According to HSE06, rutile nickel(II) fluoride (+0.8% (001) biaxial strain) has a theoretical band gap of 5.96 eV. When unstrained NiF2 (P42/mnm) is measured, the band gap is 9.0 eV.

At the HSE06@PBE level, InGaAlAs3 (indium gallium aluminum arsenide) (No. 44) (-1% [010] uniaxial strain) shows a theoretical band gap of 0.94 eV.

At the GW (G₀W₀@PBE) level, LiAuClI (No. 25) shows a theoretical band gap of 2.42 eV.

At the LDA level, the Pd-Au-Ag-In compound PdAuAgIn (No. 216) (+1.5% equibiaxial strain in (111), other strain components zero) shows a theoretical band gap of 0.00 eV.

According to HSE06, hexagonal gallium(III) nitride has a theoretical band gap of 3.24 eV. Measurements on it find a band gap of 3.45 eV (wurtzite, 298 K).

At the PBE0@PBE level, NaO3Br (No. 198) (constrained to the NaO3Cl lattice) shows a theoretical band gap of 6.86 eV. Experimentally, unstrained NaO3Br (P213) has an optical gap of 4.85 eV (single crystal, fundamental absorption, indirect transitions, optical absorption).

At the PBEsol level, TiMoH (titanium molybdenum hydride) (No. 8) shows a theoretical band gap of 0.00 eV.

At the PBE0@PBE level, defect chalcopyrite CdAl2Te4 (I-4) (-1% uniaxial strain along [100]) shows a theoretical band gap of 2.97 eV.

At the HSE06 level, a sheet of HfSSe (-0.8% uniaxial strain along a shortest lattice vector) shows a theoretical band gap of 1.30 eV.

At the HSE03 level, t-zirconium dioxide shows a theoretical band gap of 5.45 eV. In the lab, ZrO2 (P42/nmc) shows a band gap of 5.8 eV (tetragonal).

At the PW91 level, Ag2InSn (Cmmm) (+2% biaxial strain in the (010) plane) shows a theoretical band gap of 0.00 eV.

At the HSE06 level, PbHgS2 (lead mercury sulfide) (No. 156) shows a theoretical band gap of 1.44 eV.

According to r2SCANh, Ti2Ni2AlP (titanium nickel aluminum phosphide) (No. 160) (constrained to the Ti2Pt2AlP lattice) has a theoretical band gap of 0.90 eV.

According to HSE06@PBE, Cs2PdC2 (cesium palladium carbide) (No. 164) (at a pressure of 0.5 GPa) has a theoretical band gap of 2.76 eV.

At the HSEsol level, 10H-ZnS (P63mc) (+2.4% uniaxial strain along [0001]) shows a theoretical band gap of 2.97 eV. Experiment gives unstrained ZnS (phase not stated) a band gap of 3.6 eV (300 K).

According to r2SCAN+rVV10, TaWMo2S8 (tantalum tungsten molybdenum sulfide) (No. 44) has a theoretical band gap of 0.00 eV.

According to GW (G₀W₀@PBE), Li3OBr (Pm-3m) (on the lattice of Li3OCl) has a theoretical band gap of 6.47 eV.

According to r2SCAN+rVV10, W2S3Se (P3m1) has a theoretical band gap of 0.92 eV.

At the HSE06@PBE level, Sn4S5Se3 (No. 160) (uniaxial [1-100] strain of -2.25%, laterally clamped) shows a theoretical band gap of 1.18 eV. Experiment gives unstrained SnS1.25Se0.75 (alloy, P-3m1) an optical gap of 1.71 eV (300 K, piezoreflectance).

According to HSE06, RbSrClI2 (No. 123) (at a pressure of 4 GPa) has a theoretical band gap of 4.77 eV.

According to GW (G₀W₀@PBE), TiGe (F-43m) has a theoretical band gap of 0.49 eV.

At the PBE level, CdMgTe2 (cadmium magnesium telluride) (No. 156) (+1.6% (0001) biaxial strain) shows a theoretical band gap of 1.28 eV.

According to HSE06@PBE, Na2BiSbO4 (C2) (C2 order with 67% unlike pairs) has a theoretical band gap of 2.16 eV.

According to HSE06@PBE, Na2ClI (No. 38) has a theoretical band gap of 3.98 eV.

According to PBE, the Pd-Au-In compound PdAu2In3 (No. 65) has a theoretical band gap of 0.00 eV.

At the HSE06@PBE level, AlBNP (No. 156) shows a theoretical band gap of 2.12 eV.

At the LDA level, Sn3Ge6Si (R3m) shows a theoretical band gap of 0.00 eV.

At the PBEsol level, CdZnS2 (cadmium zinc sulfide) (No. 156) shows a theoretical band gap of 1.23 eV.

According to r2SCAN+D3(BJ)-ATM, tungsten disulphide (WS2) (No. 194) (+2% (0001) biaxial strain) has a theoretical band gap of 0.84 eV. In experiments on unstrained WS2 (P63/mmc), the band gap is 1.4 eV (bulk, indirect).

At the r2SCAN level, HfW2TiO8 (hafnium tungsten titanium oxide) (No. 47) (-2.4% equibiaxial strain in (010), other strain components zero) shows a theoretical band gap of 0.00 eV.

At the PW91 level, TaTi3Si3Ge (Pm) shows a theoretical band gap of 0.00 eV.

According to HSE06@PBE, spinel germanium(IV) nitride (uniaxial [001] strain of +3%, laterally clamped) has a theoretical band gap of 2.95 eV.